Simulation summary

In experiments on unstrained MgS (Fm-3m), the volume is 17.61 Å³/atom (diffraction). magnesium monosulfide (P63mc) (+1.2% biaxial strain in the (0001) plane) was studied in DFT (LDA), where its volume per atom equals 22 Å³ per atom. Experimentally, AuCd (Pm-3m) has a volume of 18.30 Å³/atom (diffraction). AuCd (P63/mmc) was studied in DFT-PBE, where its volume per atom equals 23 Å³ per atom. Experimentally, unstrained CsO (Immm) has a volume of 26.11 Å³/atom (diffraction). caesium peroxide (Immm) (+2% biaxial strain in the (100) plane) was studied in DFT-PBEsol, where its volume per atom equals 26 Å³ per atom. Experimentally, unstrained BiSe (Fm-3m) has a volume of 26.87 Å³/atom (diffraction). Within GFN1-xTB (tight binding), nevskite (bismuth monoselenide) (+1.5% biaxial strain in the (0001) plane) is found to have a volume per atom of 27 Å³ per atom. In the lab, GaN (P63mc) shows a volume of 11.52 Å³/atom (diffraction). Within DFT-PBEsol, GaN (P63/mmc) is found to have a volume per atom of 10 Å³ per atom. Experiment gives ZnF2 (P42/mnm) a volume of 11.56 Å³/atom (293 K, diffraction). zinc(II) fluoride (Fm-3m) was studied in DFT-PBEsol, where its volume per atom equals 10 Å³ per atom. As measured, ScAlO3 (Pnma) has a volume of 9.30 Å³/atom (283 K, diffraction). ScAlO3 (R3c) was studied in DFT-PBEsol, where its volume per atom equals 10 Å³ per atom. Within CHGNet 0.3.0 (machine-learned potential), Sr3FeWO7 (I4mm) is found to have a volume per atom of 14 Å³ per atom. HgPbSTe (R3m) was studied in PET-OMAD-S (machine-learned potential), where its volume per atom equals 33 Å³ per atom. γ-TiAl (P4/mmm) was studied in PET-OMat-S (machine-learned potential), where its volume per atom equals 16 Å³ per atom. Within PET-OMAD-S (machine-learned potential), Cd3MgSe3Te (P3m1) is found to have a volume per atom of 29 Å³ per atom. Measurements on K2NaScF6 (Fm-3m) find a volume of 15.20 Å³/atom (diffraction). K2NaScF6 (I4/mmm) was studied in DFT-PBE, where its volume per atom equals 16 Å³ per atom. In the lab, unstrained Fe (Im-3m) shows a volume of 11.70 Å³/atom (8 K, diffraction). bcc elemental iron (+1.5% biaxial strain in the (111) plane) was studied in PET-OMat-S (machine-learned potential), where its volume per atom equals 12 Å³ per atom. Within DFT-PBE, TiPtSi (Pnma) is found to have a volume per atom of 15 Å³ per atom. Within AM05, KTaS3 (R3m) (at 2 GPa) is found to have a volume per atom of 22 Å³ per atom. Within DFT-PBE, LiNbSe3 (C2) is found to have a volume per atom of 23 Å³ per atom.